ZnCo4O5 in P-4m2, #115 / r²SCAN+U / calculated least direct gap: 1.42 eV
Co12Zn4C3 in P4/mmm, #123 / r2SCAN meta-GGA / volume: 10.6 Å³ per atom
CuNCl in Pbam / r²SCAN+rVV10 / magnetic moment: 0.00 μB per atom
Hg2RhTaO6 in R-3 / r2SCAN meta-GGA / magnetic moment: 0.00 μB per atom
TeSe2 in C2, #5 / r²SCAN+D3 / formation energy: -0.01 eV per atom
VOBr in Pmmn, #59 / DFT (PBE) / density: 3.96 g/cm³ / energy above competing phases: 52 meV/atom / cohesive energy: 4.91 eV/atom / states at Fermi level: 0.85 per eV per atom; vs expt.: density 4.53 g/cm³ (X-ray density)
MgTe2 in Pnnm / DFT (PBE) / formation energy: -0.54 eV per atom
Li2MoNF5 in P1, #1 / r2SCAN meta-GGA / largest atomic moment: 0.75 μB / magnetisation: 0.00 T / lead of parallel spins over the best other order: -62 meV per magnetic atom
C5H8N2Cl2 in Cmcm / r²SCAN+D4 / magnetic moment: 0.00 μB per atom
EuZn in Pm-3m, #221 / r2SCAN meta-GGA / magnetic moment: 0.00 μB per atom
Cr2SiB2 in P63/mmc, #194, nonmagnetic calculation / r2SCAN meta-GGA / density: 5.44 g/cm³ / cohesive energy: 5.06 eV/atom / states at Fermi level: 0.462 per eV per atom
K2AgP in Cmcm, #63 / DD-RSH-CAM with spin-orbit coupling / calculated band gap: 2.33 eV
LaFeTeO6 in P312, #149 / r²SCAN+U / density: 5.67 g/cm³ / energy above competing phases: -24 meV/atom
NaTcAs in P4/nmm, #129 / r²SCAN+rVV10 / volume: 18.9 Å³ per atom
VO(OH) in Pc, #7 / r²SCAN+U / density: 4.19 g/cm³ / energy above competing phases: 13 meV/atom; vs expt.: VO(OH) (montroseite, Pnma): density 4 g/cm³
V3HBr5 in Cmcm / r²SCAN+U+rVV10 (remark: the magnetic order is undecided) / magnetic moment: 0.33 μB per atom
LaPt2Si in Cmcm / r2SCAN meta-GGA / volume: 20.0 Å³ per atom
K2Li(BH4)(B12H12) in P1, #1, nonmagnetic calculation / r2SCAN meta-GGA / density: 1.25 g/cm³ / cohesive energy: 4.17 eV/atom
BiCrO3 in Pna21, #33 / r²SCAN+U / formation energy: -1.85 eV per atom
ReTcB4 in Pmmn, #59 / r2SCAN meta-GGA / formation energy: -0.47 eV per atom
TaVH2Se4 in P-6m2 / r2SCAN meta-GGA / formation energy: -0.70 eV per atom
ThPa2Hf2P5 in R-3m / r²SCAN, Reuss's bound at 300 K / Reuss bulk modulus at 300 K by r2SCAN: 131.6 GPa
BaMn2O3 in Immm, #71 / r²SCAN+rVV10 / formation energy: -2.30 eV per atom
Mn2Be3Si in P63/mmc, #194 / r2SCAN meta-GGA / density: 4.79 g/cm³ / cohesive energy: 4.02 eV/atom / states at Fermi level: 0.35 per eV per atom
TaRhGe in Pnma, #62 / r2SCAN meta-GGA / formation energy: -0.59 eV per atom
LaCo3 in R-3m, #166 / r2SCAN meta-GGA / density: 7.24 g/cm³ / energy above competing phases: -16 meV/atom / cohesive energy: 4.56 eV/atom / states at Fermi level: 0.81 per eV per atom
celestite (SrSO4) / PBEsol, harmonic / lowest optical phonon at Γ (negative if imaginary) by PBEsol: -35 cm⁻¹ / highest phonon at Γ without the LO shift by PBEsol: 1219 cm⁻¹ / lowest phonon among the waves that double the cell (negative if imaginary) by PBEsol: -17 cm⁻¹ / most imaginary phonon (negative, or 0 if there is none) by PBEsol: -35 cm⁻¹ / top of the phonon spectrum by PBEsol: 1237 cm⁻¹; vs expt.: highest zone-centre phonon 1190 cm⁻¹ (295 K, Raman spectroscopy)
Tl2HgHfS4 in I-42m / HSE06 hybrid DFT / calculated least direct gap: 2.17 eV
VTcBr6 in P42/m / r²SCAN+U+rVV10 / volume: 28.6 Å³ per atom
TiV3 in P4/mmm, #123 / DFT (PBE) / largest atomic moment: 0.64 μB / magnetisation: 0.00 T / size of the spin polarisation at Fermi level: 0.0 % / lead of parallel spins over the best other order: -5 meV per magnetic atom
CoRhF6 in R-3 / r2SCAN meta-GGA / volume: 11.8 Å³ per atom
B20 CoSi in P213, no spin / r2SCAN meta-GGA / density: 6.86 g/cm³ / cohesive energy: 5.18 eV/atom / states at Fermi level: 0.14 per eV per atom; vs expt.: CoSi (P213): density 6.58 g/cm³